Computed values

Formula; Symmetry; Case; Functional; Remark; Result; experimental value
rhombohedral MnSnSe₃; R3; -; DFT (PBE); -; "density of states within about 0.2 eV of the Fermi energy 0.406 states/eV per atom; spin polarisation in the vicinity of the Fermi level 10.66 %; largest atomic spin magnetic moment 3.895 Bohr magnetons"; -
hexagonal WReTe₄; P6̄m2; -; DFT (PBE); -; "density of states within about 0.2 eV of the Fermi energy 0.428 states/eV per atom; spin polarisation in the vicinity of the Fermi level 51.76 %; largest atomic spin magnetic moment 0.813 Bohr magnetons"; -
rhombohedral Cu₂BiCl; R3m; -; DFT (PBE); -; density of states within about 0.2 eV of the Fermi energy 0.222 states/eV per atom; -
trigonal IrCu₂; P3̄m1; -; DFT (r2SCAN); -; density of states within about 0.2 eV of the Fermi energy 0.667 states/eV per atom; -
tetragonal NaFeNb₂O₆; P4/mmm; at 2.5 GPa; DFT (PBEsol); -; "density of states within about 0.2 eV of the Fermi energy 0.673 states/eV per atom; spin polarisation in the vicinity of the Fermi level -76.68 %; largest atomic spin magnetic moment 3.419 Bohr magnetons"; -
InVS2Se2; P3m1; -; DFT (LDA); -; "density of states within about 0.2 eV of the Fermi energy 0.734 states/eV per atom; spin polarisation in the vicinity of the Fermi level -25.19 %; largest atomic spin magnetic moment 0.622 Bohr magnetons"; -
orthorhombic Pb₂Si₂CGe₃; Amm2; -; DFT (PBE); -; density of states within about 0.2 eV of the Fermi energy 0.302 states/eV per atom; -
monoclinic Hf₄TiN₅; C2/m; +4.5% shear strain between [010] and [001]; DFT (PBE); -; "density of states within about 0.2 eV of the Fermi energy 0.350 states/eV per atom; E_strain 13.58 meV per atom; stress in shear 8.550 GPa"; -
rhombohedral CuBiSe₂; R3m; -; DFT (PBE); -; "density of states within about 0.2 eV of the Fermi energy 0.420 states/eV per atom; average vF 4.170 10⁵ m/s"; -
orthorhombic Sn₂AsBr; Amm2; -; r2SCAN+rVV10; doubtful; density of states within about 0.2 eV of the Fermi energy 0.085 states/eV per atom; -
orthorhombic W₅Mo₂; Fmmm; -; vdW-DF2; -; density of states within about 0.2 eV of the Fermi energy 0.556 states/eV per atom; -
CaCu5-type SrCu₅; -; -2% biaxial strain in the (0001) plane; DFT (PBEsol); doubtful; "density of states within about 0.2 eV of the Fermi energy 0.486 states/eV per atom; E_strain 5.027 meV per atom"; -
orthorhombic FeCo₂Pt; Pmmm; -; DFT (PBE); -; "density of states within about 0.2 eV of the Fermi energy 0.974 states/eV per atom; average vF 2.988 10⁵ m/s; spin polarisation in the vicinity of the Fermi level -58.32 %; largest atomic spin magnetic moment 2.655 Bohr magnetons"; -
hexagonal RuPt; P6̄m2; +3% biaxial strain in the (11-20) plane; r2SCAN+SOC; -; "density of states within about 0.2 eV of the Fermi energy 1.426 states/eV per atom; average vF 3.354 10⁵ m/s"; -
monoclinic VPd₃Ni₂SiGe₂; Pm; -; DFT (PBE); -; "density of states within about 0.2 eV of the Fermi energy 0.650 states/eV per atom; spin polarisation in the vicinity of the Fermi level -18.02 %; largest atomic spin magnetic moment 0.998 Bohr magnetons"; -
orthorhombic TaOS; Pmn2₁; -; DFT (PBEsol); -; density of states within about 0.2 eV of the Fermi energy 0.507 states/eV per atom; -
monoclinic W₂MoSi₆; C2/m; -; DFT (PBEsol); -; "density of states within about 0.2 eV of the Fermi energy 0.085 states/eV per atom; VRH shear modulus G 196.4 GPa; E_VRH 457.9 GPa; VRH Poisson's ratio 0.166; vL (polycrystal) 7.484 km s⁻¹; transverse elastic wave velocity in the polycrystal 4.737 km s⁻¹"; -
hexagonal WVS₄; P6̄m2; -3% biaxial strain in the (0001) plane; DFT (LDA); -; "density of states within about 0.2 eV of the Fermi energy 0.478 states/eV per atom; largest atomic spin magnetic moment 0.000 Bohr magnetons"; -
cubic LaPdCdCu; F4̄3m; -; DFT (PBE); -; "density of states within about 0.2 eV of the Fermi energy 0.539 states/eV per atom; average vF 5.440 10⁵ m/s"; -
LuNi4Sn; F-43m; +1.5% biaxial strain in the (001) plane; AM05; -; density of states within about 0.2 eV of the Fermi energy 0.911 states/eV per atom; -
B2 MgAg; -; at 2 GPa; DFT (PBEsol); -; "density of states within about 0.2 eV of the Fermi energy 0.270 states/eV per atom; average vF 13.32 10⁵ m/s; m.p. 1228 K"; MgAg (Pm-3m) at ambient pressure: melting point = 1093 K
Hf2MoSi6; I4/mmm; on the lattice of W2MoSi6; DFT (r2SCAN); -; density of states within about 0.2 eV of the Fermi energy 0.451 states/eV per atom; -
TiGeSi; Fdd2; -; DFT (LDA); -; density of states within about 0.2 eV of the Fermi energy 0.377 states/eV per atom; -
ZrW2TaSi4; Pm; -; AM05; -; density of states within about 0.2 eV of the Fermi energy 0.604 states/eV per atom; -
TaGe; P63/mmc; -; DFT (LDA); -; "density of states within about 0.2 eV of the Fermi energy 0.849 states/eV per atom; average vF 4.042 10⁵ m/s"; -
trigonal WReS₃Se; P3m1; on the lattice of TiReS3Se; DFT (LDA); -; density of states within about 0.2 eV of the Fermi energy 0.460 states/eV per atom; -
rhombohedral SnCdTiTe₄; R3m; -; DFT (r2SCAN); -; "density of states within about 0.2 eV of the Fermi energy 0.444 states/eV per atom; spin polarisation in the vicinity of the Fermi level 62.26 %; largest atomic spin magnetic moment 0.494 Bohr magnetons"; -
monoclinic IrRhPd₂; C2/m; -3% uniaxial strain along [001]; DFT (PBEsol); -; "density of states within about 0.2 eV of the Fermi energy 1.447 states/eV per atom; average vF 3.422 10⁵ m/s; E_strain 13.47 meV per atom; applied uniaxial stress (σ > 0 for tension) -10.27 GPa"; -
NiAs-type molybdenum mononitride; -; -1.5% biaxial strain in the (11-20) plane; DFT (PBE); -; "density of states within about 0.2 eV of the Fermi energy 0.463 states/eV per atom; average vF 6.907 10⁵ m/s; E_strain 10.51 meV per atom; mean in-plane stress σ∥ (positive = tensile) -11.27 GPa"; -
cubic RbBiO₃; Pm3̄m; -; DFT (PBEsol); -; density of states within about 0.2 eV of the Fermi energy 0.428 states/eV per atom; -
Cu2TlSe2; I4/mmm; +3% uniaxial strain along [100]; DFT (PBEsol); -; "density of states within about 0.2 eV of the Fermi energy 0.482 states/eV per atom; E_strain 2.979 meV per atom; applied uniaxial stress (σ > 0 for tension) 1.691 GPa"; -
tetragonal RbCuMnN₂; P4̄m2; at 4.5 GPa; DFT (LDA); -; "density of states within about 0.2 eV of the Fermi energy 0.661 states/eV per atom; spin polarisation in the vicinity of the Fermi level 19.71 %; largest atomic spin magnetic moment 2.325 Bohr magnetons"; -